Computed values

| compound | space group | case | functional | result | expt. |
|---|---|---|---|---|---|
| ordered NbAl₀.₅Ga₀.₅ | I4̄m2, No. 119 | superlattice period 1 + 1 | PET-OMat-S (machine-learned potential) | shear modulus (Hill average) 70.29 GPa; Young's modulus (Hill average) 181.3 GPa; highest zone-centre vibration of the computed cell 406.6 cm⁻¹; Poisson's ratio (Hill average) 0.289; longitudinal speed of sound in a polycrystal 5.857 km/s; transverse speed of sound in a polycrystal 3.188 km/s | - |
| zincblende cadmium(II) selenide | - | - | PBEsol | shear modulus (Hill average) 15.29 GPa; Young's modulus (Hill average) 41.81 GPa; elastic constant C11 63.99 GPa; elastic constant C12 46.78 GPa; elastic constant C44 22.45 GPa; Poisson's ratio (Hill average) 0.367 | CdSe (F-43m): Young's modulus 53 GPa (film, on GaSb (211)B substrate, nanoindentation); CdSe (P63mc): shear modulus 15.29 GPa (polycrystal, 295 K, from pulse-echo speeds of sound), Poisson's ratio 0.37 |
| strontium monoxide | P6₃/mmc, No. 194 | - | PBEsol | shear modulus (Hill average) 48.27 GPa; Young's modulus (Hill average) 122.9 GPa; elastic constant C11 154.3 GPa; elastic constant C12 68.62 GPa; elastic constant C13 33.34 GPa; elastic constant C33 235.3 GPa | SrO (Fm-3m): shear modulus 58.7 GPa, Young's modulus 142.3 GPa (300 K, Hill average of single-crystal elastic constants) |
| TiNi2Al2 | R3m | - | EAM (force field) | shear modulus (Hill average) 35.09 GPa; Young's modulus (Hill average) 92.97 GPa; elastic constant C11 151.5 GPa; elastic constant C12 67.31 GPa; elastic constant C13 53.17 GPa; elastic constant C33 146.9 GPa | - |
| BiInAsP | R3m | 1 + 1 superlattice | PET-OMAD-S (machine-learned potential) | shear modulus (Hill average) 24.99 GPa; Young's modulus (Hill average) 66.05 GPa; elastic constant C11 81.12 GPa; elastic constant C12 44.45 GPa; elastic constant C13 47.55 GPa; elastic constant C33 127.5 GPa | - |
| TiSnS₄ | P4̄m2, No. 115 | superlattice period 2 + 2 | PET-OMat-S (machine-learned potential) | shear modulus (Hill average) 25.30 GPa; Young's modulus (Hill average) 62.78 GPa; Poisson's ratio (Hill average) 0.241; longitudinal speed of sound in a polycrystal 4.503 km/s; transverse speed of sound in a polycrystal 2.631 km/s; elastic Debye temperature 308.5 K | - |
| YScTa₂Ir₄Sb₄ | Pm, No. 6 | superlattice period 1 + 1 | PET-MAD-S 1.6 (machine-learned potential) | shear modulus (Hill average) 59.47 GPa; Young's modulus (Hill average) 155.2 GPa; highest zone-centre vibration of the computed cell 236.5 cm⁻¹; Poisson's ratio (Hill average) 0.305; longitudinal speed of sound in a polycrystal 4.285 km/s; transverse speed of sound in a polycrystal 2.271 km/s | - |
| IrGeP | Pmn21 | - | r²SCAN | shear modulus (Hill average) 127.3 GPa; Young's modulus (Hill average) 310.5 GPa; Poisson's ratio (Hill average) 0.220; longitudinal speed of sound in a polycrystal 5.874 km/s; transverse speed of sound in a polycrystal 3.520 km/s; elastic Debye temperature 460.7 K | - |
| Ba₂SrMgSe₂S₂ | P2/m, No. 10 | superlattice period 2 + 2 | MACE-MPA-0 (machine-learned potential) | shear modulus (Hill average) 21.38 GPa; Young's modulus (Hill average) 55.35 GPa; Poisson's ratio (Hill average) 0.294; longitudinal speed of sound in a polycrystal 4.157 km/s; transverse speed of sound in a polycrystal 2.244 km/s; elastic Debye temperature 240.7 K | - |
| Sr₂CeZrN₄ | P2/c, No. 13 | superlattice period 2 + 2 | PET-OMat-S+D3(BJ) (machine-learned potential) | shear modulus (Hill average) 78.56 GPa; Young's modulus (Hill average) 197.5 GPa; Poisson's ratio (Hill average) 0.257; longitudinal speed of sound in a polycrystal 6.245 km/s; transverse speed of sound in a polycrystal 3.573 km/s; elastic Debye temperature 473.0 K | - |
| Na₂SrS₂ | P3̄m1, No. 164 | - | PET-OMat-S (machine-learned potential) | shear modulus (Hill average) 22.41 GPa; Young's modulus (Hill average) 55.61 GPa; elastic constant C11 65.98 GPa; elastic constant C12 21.97 GPa; elastic constant C13 22.96 GPa; elastic constant C33 55.12 GPa | - |
| Hg₂BiSbAs₂ | Pc, No. 7 | superlattice period 2 + 2 | PET-OMAD-S (machine-learned potential) | shear modulus (Hill average) 9.14 GPa; Young's modulus (Hill average) 23.88 GPa; Poisson's ratio (Hill average) 0.306; longitudinal speed of sound in a polycrystal 1.894 km/s; transverse speed of sound in a polycrystal 1.001 km/s; elastic Debye temperature 111.4 K | - |